Computed values

Task: estimate the PET-OMat-S (machine-learned potential) result for ScNbSi in P4/nmm.
Answer: mean atomic volume 19 Å³/atom

Task: estimate the HSE06 hybrid DFT result for Cd5S3Te2 in Imm2, orthorhombic.
Answer: mean atomic volume 29 Å³/atom

Q: What does DFT (PBEsol) give for La4Pd4Zn3Sn in Pm, monoclinic?
A: The mean atomic volume is 21 Å³/atom.

Q: What does DFT (PBEsol) give for WMoCrC3 in Amm2, orthorhombic (remark: doubtful: it relaxed to a cell whose proportions differ from the given one's by over 8%)?
A: The mean atomic volume is 10 Å³/atom.

Task: estimate the PET-OMAD-S (machine-learned potential) result for VNiGa in P6_3/mmc, hexagonal.
Answer: mean atomic volume 12 Å³/atom

Q: What does MACE-MPA-0+D3(BJ) (machine-learned potential) give for K2NaCrH6 in Fm-3m, cubic?
A: The mean atomic volume is 13 Å³/atom.

Q: What does PET-OMat-S (machine-learned potential) give for LaNiGe in P63/mmc?
A: The mean atomic volume is 21 Å³/atom.

Task: estimate the DFT (PBEsol) result for ZnMg3S4 in Fmm2.
Answer: mean atomic volume 22 Å³/atom

Task: estimate the MACE-MPA-0+D3(BJ) (machine-learned potential) result for GaAl2P3 in C222_1, orthorhombic.
Answer: mean atomic volume 20 Å³/atom

Q: What does EAM (force field) give for Fe5Ag2Pt2Ni in Pmm2, orthorhombic?
A: The mean atomic volume is 13 Å³/atom.

Q: What does rVV10 give for Ti2STe3 in Pm, monoclinic?
A: The mean atomic volume is 26 Å³/atom.

Task: estimate the r2SCAN meta-GGA result for Sc2O3 in R-3c, rhombohedral.
Answer: mean atomic volume 12 Å³/atom
In the lab, Sc2O3 (Ia-3) shows a volume of 11.80 Å³/atom (diffraction).

Task: estimate the r2SCAN meta-GGA result for SrPd5Bi2 in Immm.
Answer: mean atomic volume 21 Å³/atom

Task: estimate the r2SCAN meta-GGA result for InAl4As2Sb3 in Cm, monoclinic.
Answer: mean atomic volume 28 Å³/atom

Q: What does DFT (PBEsol) give for ZrMnGe2 in P4/nmm?
A: The mean atomic volume is 16 Å³/atom.

Q: What does PET-OMAD-S (machine-learned potential) give for MgPd2 in Pnma, orthorhombic?
A: The mean atomic volume is 15 Å³/atom.

Q: What does SevenNet-l3i5 (machine-learned potential) give for Fe3Co in P4/nmm, tetragonal?
A: The mean atomic volume is 12 Å³/atom.

Task: estimate the PET-OMat-S (machine-learned potential) result for YLuS2Te in C2.
Answer: mean atomic volume 29 Å³/atom

Task: estimate the HSE06 hybrid DFT result for Be3HgZn2Te6 in Cm.
Answer: mean atomic volume 27 Å³/atom

Task: estimate the DFT (PBEsol) result for Co4PdPt3 in Cm, monoclinic.
Answer: mean atomic volume 13 Å³/atom

Q: What does r2SCAN meta-GGA give for alpha-spodumene (LiAlSi2O6)?
A: The mean atomic volume is 10 Å³/atom.
As measured, LiAlSi2O6 (C2/c) has a volume of 9.71 Å³/atom (293 K, diffraction).

Q: What does PET-OMat-S (machine-learned potential) give for TaVFe2P2 in Pmn21?
A: The mean atomic volume is 12 Å³/atom.

Q: What does MACE-MPA-0 (machine-learned potential) give for Fe6PdNi5 in Cmmm, orthorhombic?
A: The mean atomic volume is 12 Å³/atom.

Task: estimate the DFT-LDA result for In3AlP2SbAs in Cm.
Answer: mean atomic volume 26 Å³/atom